DFT results

Q: What does an optimally tuned hybrid (PBE-based) give for Cs₂InGaBr₆ (Fm3̄m)?
A: The tuned amount of Fock exchange in the short range is 44.8 % and the spread of the Wannier function used for tuning is 1.88 Å².

Q: What does r2SCAN meta-GGA give for CaLaIn₄ (P6₃/mmc)?
A: The magnetization M is 0.00 μ_B/atom.

Q: What does HSE06 hybrid DFT give for Ba₂LaPaO₆ (Fm3̄m)?
A: The magnetization M is 0.00 μ_B/atom.

Task: estimate the HSEsol result for CsBa2Br5 (P21/c).
Answer: E_form -2.35 eV per atom

Q: What does r²SCAN+U give for Fe₂GeO₅ (I4₁/amd)?
A: The atomic volume is 12.1 Å³ per atom.

Q: What does r2SCAN meta-GGA give for YCu₂C₂ (I4/mmm)?
A: The atomic volume is 14.2 Å³ per atom.

Q: What does rev-vdW-DF2 give for Zr2Be2Te (R-3m)?
A: The mass per unit volume is 6.16 g/cm³ and the D(E_F) is 0.407 per eV per atom.

Task: estimate the PBE linear response result for Ni9H (I4/mmm) (transition: Curie).
Answer: Weiss temperature from linear-response exchange parameters 524 K and width of the magnon spectrum calculated by linear response 702 meV

Q: What does r2SCAN meta-GGA give for VNi₂ (Cmcm)?
A: The bulk modulus B_0 is 227 GPa.

Task: estimate the r2SCAN meta-GGA result for MnCr₂S₄ (C2/m).
Answer: mass per unit volume 3.83 g/cm³ and cohesive energy 4.21 eV per atom

Task: estimate the r2SCAN meta-GGA result for Li₂CrO₄ (I4̄2d).
Answer: atomic volume 11.5 Å³ per atom
When Li2CrO4 (R-3) is measured, the volume is 12.68 Å³/atom (diffraction).

Q: What does optB86b-vdW give for ThSiCl (P-3m1)?
A: The E_form is -1.36 eV per atom.

Task: estimate the r2SCAN meta-GGA result for ScOsGa₂ (Pm3̄m).
Answer: E_form -0.31 eV per atom

Task: estimate the r2SCAN meta-GGA result for elpasolite Cs₂NaYF₆.
Answer: calculated bandgap energy 8.09 eV

Q: What does HSE06 hybrid DFT give for Rb₂AuInI₆ (P1)?
A: The calculated bandgap energy is 2.58 eV.

Q: What does r2SCAN meta-GGA give for RbMg₂Mn₂As₃ (P4mm)?
A: The atomic volume is 24.5 Å³ per atom.